Simulation summary

## monoclinic SiC₃O₈ (C2)
WC results
remark: doubtful: it includes the strain energy of another functional's geometry
formation energy from the elements: -1.4 eV atom⁻¹

## tetragonal CaIr₂SiGe (I4mm), (100) surface plane, 6.2 Å thin film
DFT-r2SCAN results
average nearest-neighbour interatomic distance: 2.517 Å
slab thickness between the outermost nuclei: 4.555 Å
separation of the closest pair of atoms: 2.308 Å

## InAl5P2BiAs3 (P1)
DFT-HSE06 results
calculated Eg: 1.6 eV

## hexagonal WSSe (P6̄m2)
HSE06+D3(BJ) results
calculated maximum bandgap in the neighbourhood of the Fermi energy: 1.154 eV
calculated E_LUMO − E_HOMO: 1.154 eV
lab value: WSSe (P3m1): optical gap 1.89 eV (film, 1 layer, 4 K, reflectance contrast and photoluminescence)

## Hf2CuIn (I4/mmm), (100) surface, 6.6 Å film
DFT-HSE06 results
work function: 4.1 eV

## Ru2B3 (P63/mmc), Fe substituting for Ru, 1 in 16
BEEF-vdW results
substitutional energy: 0.5 eV

## Mo2Ir3B5 (Imm2)
DFT-r2SCAN results
cell length a: 2.883 Å
unit-cell parameter b: 15.64 Å
cell length c: 4.701 Å

## rhombohedral ZnCd₃O₈ (R3̄)
DFT-PBEsol results
K0: 129 GPa

## tetragonal CaZn₄Si₃ (P4/mmm), Zn_Si⁰ (5-fold site), 32-site supercell
DFT-HSE06 results
density of states within about 0.4 eV of the Fermi energy: 0.181 states/eV per atom

## hexagonal YVN₂ (P6₃/mmc), (112̄0) surface plane, 7.7 Å thin film
optPBE-vdW results
magnetic moment per atom: 0.1 μB/atom

## rhombohedral Fe₃AlGe (R3̄m), (101̄1) surface plane, 4.2 Å thin film
DFT-r2SCAN results
remark: doubtful
surface energy per unit area: 1.7 J/m2

## monoclinic Ta₇PbW₈ (C2/m), dopants far apart
HSE03 results
remark: doubtful: it includes the strain energy of another functional's geometry
E_int of the pair (< 0 for attraction): -0.156 eV

## cubic HfCu₄Al (F4̄3m), Ni_Cu, 1 out of 16
SevenNet-0 (machine-learned potential) results
substitutional energy: -0.6 eV

## CoNiGe (Pmc21), (110) surface, 10.0 Å film
DFT-HSE06 results
remark: doubtful: it includes the strain energy of another functional's geometry
surface energy per unit area: 0.2 J/m2

## AlB3P3As (Pm), neutral As vacancy, 32-atom cell
LAK results
total spin moment per cell: 0.927 μB
largest atomic spin magnetic moment: 0.290 μB

## cubic BaSnO₃, Sc_Ba, with 14.3% scandium
DFT-r2SCAN results
remark: doubtful: the result may have an error that comes from the set-up or the analysis
⟨dNN⟩ (dopant site, 12-fold coordination): 2.761 Å

## tetragonal SrLaCu₂Ga₁₂ (I4/mmm)
DFT-r2SCAN results
atomic volume: 19 Å³ per atom

## trigonal InAlSbAs (P3m1), (112̄0) surface plane, 17.3 Å thin film
DFT-HSE06 results
ionization energy: 5.2 eV

## monoclinic Sr₂ZrSnO₆ (P2₁/c), (010) surface plane, 5.8 Å thin film
DFT-PBEsol results
calculated Eg (direct): 2.921 eV

## orthorhombic Pt₂B (Fddd), Ptᵢ⁰, 24-site supercell
DFT-PBEsol results
density of states within about 0.4 eV of the Fermi energy: 0.369 states/eV per atom

## rhombohedral In₄GaAl₂As₇ (R3m)
DFT-r2SCAN results
cell length a: 4.185 Å
cell length c: 72.04 Å

## V3Al (P4/mmm), (110) surface, 8.6 Å film
DFT-PBEsol results
surface energy per unit area: 2.5 J/m2

## orthorhombic BaZn₅ (Cmcm), Cd_Zn (site 2 of 3), 1 out of 20
optB88-vdW results
density of states within about 0.4 eV of the Fermi energy: 0.404 states/eV per atom

## monoclinic LaY₃Co₂In₂ (Cm)
DFT-r2SCAN results
ρ_calc: 6.350 g/cm3
average nearest-neighbour interatomic distance: 2.641 Å
cell length a: 14.97 Å
unit-cell parameter b: 3.728 Å
cell length c: 7.062 Å
cell angle beta (conventional cell): 92.36 deg